Q: What does r²SCAN+rVV10 give for Li3GaI6 (C2/m, monoclinic)?
A: The computed bandgap is 2.52 eV.

Task: estimate the r²SCAN+rVV10 result for cubic BaCl2 (Fm-3m).
Answer: formation enthalpy -3.01 eV/atom
When BaCl2 (Pnma) is measured, the formation enthalpy is -855 kJ/mol (298 K).

Task: estimate the r²SCAN+rVV10 result for Cu2GaSe2I (Cmc21).
Answer: cohesive energy (E_coh) 3.41 eV/atom

Q: What does DFT-PBEsol give for RbLiCd3S4 (R3m, rhombohedral)?
A: The mean linear thermal expansion coefficient at 300 K (full QHA, PBEsol) is 12.0 ×10⁻⁶ K⁻¹ and the proportion of the expansion from γ > 0 modes offset by γ < 0 modes at 300 K in PBEsol is 9 %.

Q: What does DFT-r2SCAN give for the (10-13) surface of ScAgSn (P63mc)?
A: The surface energy per unit area is 1.20 J m⁻².

Task: estimate the r²SCAN+rVV10 result for RbLi2AuSi4 (Pmmn, orthorhombic).
Answer: modulus of rigidity (G) 15 GPa and Young's modulus of elasticity 39 GPa

Q: What does DFT-r2SCAN give for Ra2Ba2Ta2O9 (P63/mmc, hexagonal)?
A: The ρ is 7.58 g/cm3 and the cohesive energy (E_coh) is 6.41 eV/atom.

Q: What does DFT-PBEsol give for RbSiB (C2/m, monoclinic)?
A: The mean atomic volume is 22.4 Å³ per atom.

Task: estimate the DFT-PBEsol result for NaMnTiF6 (P312, trigonal) (remark: the magnetic order is undecided).
Answer: net magnetic moment μ 0.00 Bohr magnetons per atom

Q: What does a Pourbaix diagram (r²SCAN, with tabulated energies of ions and oxides) give for La4O4Se3 (Amm2)?
A: The worst-case fractional loss of atoms except O and H by dissolution or volatilisation at pH 7 for potentials from −0.7 to 0.7 V is 100 %, the volume ratio of oxygen-containing solid products to the parent phase at its least stable potential between −0.7 and 0.7 V at pH 7 is 0.0 and the maximum aqueous decomposition free energy ΔG_pbx between −0.7 and 0.7 V at pH 7 is 0.53 eV/atom.

Task: estimate the DFT-PBE result for CsBaVS4 (P21/m).
Answer: formation enthalpy -1.44 eV/atom

Task: estimate the DFT-r2SCAN result for LiNbCl3 (R3c, rhombohedral).
Answer: formation enthalpy -1.50 eV/atom